DFT results

Pb4Te3S in Pm-3m / r²SCAN+rVV10 / mean atomic volume 32 Å³ per atom
TaVO5 in Cmcm / r²SCAN+rVV10 / mean atomic volume 12 Å³ per atom [measured: TaVO5 (Pnma): volume = 16.19 Å³/atom (diffraction)]
LiZn2BS4 in Pmn2_1 / r2SCAN meta-GGA / mean atomic volume 17 Å³ per atom
Zr2PbC MAX phase / r2SCAN meta-GGA / mean atomic volume 19 Å³ per atom
HfZrSeS5 in Pm / r2SCAN meta-GGA / mean atomic volume 22 Å³ per atom
LiZnCoF6 in P4_2nm / r²SCAN+U / mean atomic volume 11 Å³ per atom
KCuI4 in Cm / r²SCAN+rVV10 / mean atomic volume 38 Å³ per atom
Na2TiSe2S in Imm2 / r²SCAN+rVV10 / mean atomic volume 22 Å³ per atom